crystal, space group, case, observed, functional, calculated smallest direct gap [eV]
InGa2BN4, P3m1, -, -, DFT-PBE, 0.733
PbCd5S3Se3, Cm, [100]–[010] shear strain: +0.75%, -, HSE06@PBE, 2.084
hexagonal yttrium(III) oxide, P-3m1, "(0001) biaxial strain, ε = +0.5%", unstrained Y2O3 (Ia-3): band gap 5.6 eV (approximate value), DFT-PBE, 4.433
ordered Cd0.5Zn0.5Cl2, -, "atomically thin sheet, +2% in-plane biaxial strain", -, PW91, 3.901
zirconium(IV) silicate (ZrSiO4), P-4m2, with the lattice vectors of ZrTiO4, -, DFT-HSE06, 2.570
GaB4N5, R3m, "(10-10) biaxial strain, ε = +1%", -, GFN1-xTB (tight binding), 0.523
InAl2N3, P3m1, -, -, GW (G0W0@PBE), 2.084
cubic hafnium dioxide, -, -, "HfO2 (monoclinic, P21/c): smallest direct gap 5.61 eV (powder, 300 K, diffuse reflectance)", HSE06@PBE, 5.495
ordered Hf0.25Ti0.75O2, C222, +0.75% uniaxial deformation along [100], -, DFT-HSE06, 3.746
ordered Cs2Hf0.5Ti0.5Cl6, R-3m, -, -, rSCAN, 2.717
dicalcium stannate (Ca2SnO4), Pbam, -0.5% uniaxial deformation along [001], unstrained Ca2SnO4 (Pbam): band gap 5.05 eV, PBE+D3, 2.609
LaYIn2O6, P3m1, at 9 GPa, -, GW (G0W0@PBE), 2.951
ordered Ge1.5Si1.5N4, P-6, -, -, DFT (LDA), 3.357
anatase TiO2, I41/amd, +1% biaxial strain in the (001) plane, "unstrained TiO2 (anatase, I41/amd): smallest direct gap 3.5 eV", DFT-PBEsol, 2.375
Ge5Si7, Cm, -, -, RPBE, 0.692
W2MoSi6, C222, -, -, PBE0, 1.716